Calculated properties

NaH2N in #82 (P = 2 GPa) was studied in DFT (PBEsol), where its theoretical VBM–CBM gap equals 2.11 eV. Within r2SCAN meta-GGA, RhCo3 in #187 is found to have a DOS within ~0.4 eV of E_F of 0.911 states/eV per atom and a largest local magnetic moment (spin contribution) of 1.888 μB. Ti6CN5 in #12 (+2.25% (100) biaxial strain) was studied in DFT (PBE), where its average volume per atom equals 10.0 Å³ per atom. NbCoP in #62 was studied in DFT (PBE), where its E_f equals -0.90 eV atom⁻¹. Hf2ZrO6 in Immm was studied in SevenNet-l3i5+D3(BJ) (machine-learned potential), where its E_f equals -3.49 eV atom⁻¹. Pb2TiSnO6 in Pmm2 (+1.8% shear strain between [010] and [001]) was studied in LDA+U, where its theoretical direct band gap equals 1.958 eV. A 2D form of GaN was studied in DFT (PBEsol), where its electron affinity χ equals 3.05 eV. Within DFT (PBE), PdNiAg2 in #47 (in the ferromagnetic phase) is found to have a unit-cell parameter a of 2.802 Å, a b-axis lattice constant of 3.941 Å, a cell length c of 5.596 Å, a ρ_calc of 10.23 g/cm^3 and a mean nearest-neighbour distance of 2.746 Å. SnWO5 in #31 (-1% (001) biaxial strain) was studied in DFT (PBE), where its average volume per atom equals 14.4 Å³ per atom. Within PET-OMAD-S (machine-learned potential), wurtzite MgO (constrained to the ZnO lattice) (remark: without LO-TO splitting) is found to have a highest-frequency Γ mode without LO–TO splitting of 525 cm⁻¹. Experimentally, unstrained MgO (rocksalt, Fm-3m) has a highest zone-centre phonon of 396.5 cm⁻¹ (single crystal, 295 K, infrared reflectance). CoAl in #166 (+1% (0001) biaxial strain) was studied in MACE-MPA-0 (machine-learned potential), where its average volume per atom equals 12.4 Å³ per atom. Within GFN1-xTB (tight binding), WNb2ReS8 in #25 (-3% (001) biaxial strain) (remark: doubtful: it relaxed to a cell whose proportions differ from the given one's by over 8%) is found to have an average volume per atom of 15.3 Å³ per atom. CuFe2Sn2 in Pmma was studied in DFT (PBE), where its largest local magnetic moment (spin contribution) equals 2.060 μB. Within PET-MAD-S 1.6 (machine-learned potential), ZrSi5N8 in #6 is found to have a lowest ω_opt(Γ) (< 0 if imaginary) of 77.40 cm⁻¹. Within PW91, ordered Ta0.5Nb0.5Co3 in #187 (uniaxial strain ε = -2.4% along [0001]) is found to have a DOS within ~0.2 eV of E_F of 0.921 states/eV per atom. Within DFT (PBE), ordered Cd0.2Hg0.8Te in #119 (-0.75% (100) biaxial strain) is found to have an average volume per atom of 36.5 Å³ per atom.